DFT results

We ran EAM (force field) on TiAg (#227) and found that its volume is 17.7 Å³ per atom. In experiments on TiAg (P4/mmm), the volume is 17.17 Å³/atom (diffraction).